Computed values

crystal  symmetry  system  theory  computed band gap [eV]  lab value
Ge1 Ni1 Pt5 Si2  Amm2, no. 38  (010) facet, film 5.8 angstroms in thickness  HISS  0.00  -
Mo1 W1  P4/nmm, no. 129  (100) facet, film 8.9 angstroms in thickness  HSE06 hybrid DFT  0.00  -
Ru1 Ti2  Cmcm, no. 63  (010) facet, film 13.2 angstroms in thickness  HSE06 hybrid DFT  0.00  -
Ga2PAs  -  (010) film, about 14 Å thick ({11-20} on the underlying hexagonal axes)  DFT (PBEsol)  0.51  -
Li1 Na1 Se2 Zn1  C2/m, no. 12  (110) facet, film 15.2 angstroms in thickness  optB88-vdW  1.72  -
InAl5Te3Se3  Cm  -  DFT (PBEsol)  1.49  -
RbAmO2F2  R-3m  (11-20) surface, 4.2 Å film  DFT (PBEsol)  0.21  -
IrGe4  Ccce  (001) surface, 8.5 Å film  HSE06 hybrid DFT  0.00  -
Cd1 O2 Zn1  Pna21, no. 33  -  HSE06 hybrid DFT  1.61  -
Cr1 F4 Na2  P21/c, no. 14  (010) facet, film 4.7 angstroms in thickness  PBEsol+DMFT  3.25  -
LaIrSn3  I4mm  (100) surface, 11.9 Å film  DFT (PBEsol)  0.00  -
AgP2BiSe6  R-3  -  r2SCAN+D3(BJ)  1.67  band gap = 1.4 eV (powder, 295 K, diffuse reflectance)